Computed values

Calculations on the (001) surface of MgHg4Te5 (I-4m2) with r2SCAN meta-GGA (remark: on the second side of (001), next to Hg and Te) yield a ΔE‡_diss from H<sub>2</sub>(g) (r²SCAN) of 1.528 eV, a r2SCAN dissociative adsorption energy of H<sub>2</sub> (adjacent fragments) of 1.17 eV and a transition-state (TS) energy for H<sub>2</sub> splitting at the r2SCAN level of 1.53 eV. With r2SCAN meta-GGA, we obtain for the (10-3) face of monoclinic Tl<sub>3</sub>LaO<sub>6</sub> (P2<sub>1</sub>/m, monoclinic) an E<sub>vac</sub> − E<sub>F</sub> of 5.92 eV. Calculations on the (103) surface of BaCu2In5 (Immm) with r2SCAN meta-GGA yield a r2SCAN molecular adsorption energy of CO<sub>2</sub> of -0.28 eV. Calculations on Sc4O4S3 (Amm2) with r2SCAN+rVV10, without spin-orbit coupling, averaged at 300 K, over all directions yield a mean hole effective mass m<sub>h</sub>* of 0.71 mₑ. Calculations on Ba8Ge7O21(SO3) (P1) with HSE06 hybrid DFT yield a bandgap calculated with spin–orbit coupling (SOC) of 4.70 eV, a crystallographic density D<sub>x</sub> of 4.86 g/cm3 and a decomposition energy (negative if stable) of 78 meV atom⁻¹. With r2SCAN meta-GGA, we obtain for orthorhombic SmNiO<sub>3</sub> (Pnma, orthorhombic) (remark: 4f moments left out) a net magnetic moment μ of 0.20 μB per atom. With GW (G₀W₀@r2SCAN), we obtain for Mg2Ga2Se3S2 (P-3m1) (start: r²SCAN) a calculated E<sub>gap</sub> of 2.20 eV. With r2SCAN meta-GGA, we obtain for the (100) surface of MnZr3(P2O7)4 (P1) (remark: may be polar) a surface energy σ of 0.85 J m-2. With HSE06 hybrid DFT, we obtain for orthorhombic NbVO<sub>4</sub> (Pbcn, orthorhombic) a calculated E<sub>gap</sub> of 1.89 eV. Measurements on KSbS2 (C2/c) find a band gap of 1.67 eV (polycrystal, 300 K, database entry flagged as not calculated). Calculations on monoclinic KSbS<sub>2</sub> (C2/c, monoclinic) with HSE06 hybrid DFT yield a calculated direct band gap of 2.33 eV. With r2SCAN meta-GGA, we obtain for orthorhombic Cu<sub>2</sub>ZnGeSe<sub>2</sub>S<sub>2</sub> (Pmn2<sub>1</sub>, orthorhombic) an average electron effective mass of 0.17 mₑ. With r2SCAN+rVV10, we obtain for the (001) surface plane of Ag2MgSiTe4 (I-42m) a depth of the conduction band minimum below the vacuum level in semilocal DFT of 3.89 eV and an IE (semilocal DFT) of 4.88 eV. Calculations on ReP4 (P-1) (carriers: electrons) with HSE06 with spin-orbit coupling where it matters, at 300 K yield an n-type DOS effective mass m<sub>d</sub>* at the HSE06 level of 0.53 mₑ. With r2SCAN meta-GGA, we obtain for the (010) face of orthorhombic TmPdGa<sub>2</sub> (Cmcm, orthorhombic) a surface energy σ of 1.28 J m-2. With r2SCAN meta-GGA, we obtain for Heusler ThAu<sub>2</sub>In an enthalpy of formation of -0.70 eV atom⁻¹. With r2SCAN meta-GGA, we obtain for hexagonal TbPtSn (P-62m, hexagonal) a crystallographic density D<sub>x</sub> of 12.06 g/cm3, a decomposition energy (negative if stable) of -146 meV atom⁻¹ and a DOS at the Fermi level of 0.29 per eV per atom.